Computed values

formula	symmetry	case	theory	remark	result	measured
PbNdZnTaO6	F-43m	at 10 GPa	MACE-MPA-0 (machine-learned potential)	-	volume 12 Å3/atom	-
TiVO3	R3c	under biaxial strain of -1% in the (10-10) plane	PET-OMat-S+D3(BJ) (machine-learned potential)	-	volume 11 Å3/atom	-
TaNI	-	nanosheet	GGA-PBEsol	-	D(E) averaged from about 0.2 eV below to about 0.2 eV above E_F 0.482 states/eV per atom	-
NaAgSe	P4/nmm	-	HSE	-	theoretical minimum vertical band gap 1.075 eV	-
LuCo6Ge6	P6/mmm	-	PET-OMat-S (machine-learned potential)	-	volume 13 Å3/atom	-
Mg8Fe3Sn	P63cm	-	GGA-PBE	-	net magnetic moment μ 0.0 μ_B/atom	-
TaCrMo2N4	P-6m2	-2.25% uniaxial strain along [11-20], other dimensions held	GGA-PBEsol	-	D(E) averaged from about 0.2 eV below to about 0.2 eV above E_F 0.445 states/eV per atom; elastic strain energy 9.890 meV atom⁻¹; uniaxial stress (tension positive) -15.01 GPa	-
PtCu2Al	C2/m	-	GGA-PBE	-	enthalpy of formation -0.4 eV atom⁻¹	-
HgCd2S2Se	P3m1	-	vdW-DF-cx	-	lowest zone-center optical phonon frequency (negative if imaginary) 21.31 cm-1	-
Cd5Zn3Te8	Cm	-	PET-MAD-S 1.6 (machine-learned potential)	-	lowest zone-center optical phonon frequency (negative if imaginary) 25.08 cm-1	-
LaScAl2O6	P4/mmm	at 10 GPa	revPBE	-	theoretical band gap E_g 2.1 eV	-
Ni3Sn4	C2/m	ε_[001] = -1.5%, uniaxial	GGA-PBEsol	-	longest Ni–X distance (X = first-shell neighbor) 2.734 Å; mean lateral strain ε_lat 0.505 %	-
Co3Ag3Ga2	Pmmm	-	GGA-PBE	-	enthalpy of formation 0.2 eV atom⁻¹	-
YScN2	P4/mmm	-4.5% uniaxial strain along [100], other dimensions held	HSE	doubtful: the step to a band edge, which was taken from another method's bands, may not hold here	theoretical band gap E_g 0.7 eV	-
Lu2S2Se	P-3m1	-	PBE+D3(BJ)	-	volume 30 Å3/atom	-
Sr2ZrPbO6	P4/mmm	-	AM05	doubtful	hole effective mass (harmonic mean over directions) 0.569 m0	-
Mo4S4SeTe3	Pm	+1% biaxial strain in the (001) plane	r²SCAN+D3(BJ)	-	electron effective mass 0.69 m0	-
YAlO3	Imma	+2% biaxial strain in the (001) plane	HSE06@PBE	-	theoretical minimum vertical band gap 6.378 eV	-
Mg2CdZnSe4	C2/m	-	GGA-PBEsol	-	arithmetic mean of the Voigt and Reuss shear moduli 35.78 GPa; aggregate Young's modulus Y (VRH) 91.65 GPa; VRH Poisson's ratio 0.281; longitudinal acoustic velocity (polycrystalline average) 4.611 km s⁻¹; speed of sound (shear waves, polycrystal) 2.545 km s⁻¹	-
Ge2SiC	P-6m2	at p = 6 GPa	GFN1-xTB (tight binding)	-	volume 16 Å3/atom	-
TiNbCu4	Amm2	under biaxial strain of -0.5% in the (001) plane	r²SCAN	-	volume 13 Å3/atom	-
cubic double perovskite Sr2AlTaO6	-	-	MACE-MPA-0 (machine-learned potential)	-	volume 12 Å3/atom	-
MnGa2Se4	I-42m	-0.8% biaxial strain in the (001) plane	GGA-PBE	-	out-of-plane strain ε_⊥ for the (001) orientation 0.762 %	-
NiFeSe2	P-4m2	-	DFT-LDA	not the ground state; doubtful	volume 17 Å3/atom	-
Li2TaNbS6	R3	under biaxial strain of +2% in the (0001) plane	GGA-PBE	doubtful	mean high-frequency relative permittivity 14.00; n_∞ (orientational average) 3.742	-
GeSiCSn	Pmn21	+3% uniaxial strain along [100]	GGA-PBEsol	-	D(E) averaged from about 0.2 eV below to about 0.2 eV above E_F 0.268 states/eV per atom; uniaxial stress (tension positive) 3.500 GPa	-
TaNb3S8	R3m	-	DFT-LDA	without LO-TO splitting	top zone-centre optical mode 393 cm-1	-
YScAl2N4	P2/m	-1.5% biaxial strain in the (001) plane, other dimensions held	GW (G0W0@PBE)	-	theoretical minimum vertical band gap 1.408 eV	-
MgNiFe4O8	R3m	under biaxial strain of -2.4% in the (0001) plane	HSE	not the ground state	net magnetic moment μ 1.6 μ_B/atom	MgNiFe4O8 (alloy, Fd-3m): saturation moment per atom 0.2132 μB (nanostructure, 5 K, SQUID saturation magnetization)
RuNbO4	Cmmm	under biaxial strain of +2.4% in the (001) plane	GGA-PBE	-	longest Ru–X distance (X = first-shell neighbor) 2.085 Å; out-of-plane strain ε_⊥ for the (001) orientation -2.000 %	-
Ga2AlNAs2	P3m1	under biaxial strain of +1.5% in the (0001) plane	TPSS	-	theoretical band gap E_g 0.0 eV	-
Sn3N4	I-43d	-	PET-MAD-S 1.6 (machine-learned potential)	-	volume 15 Å3/atom	-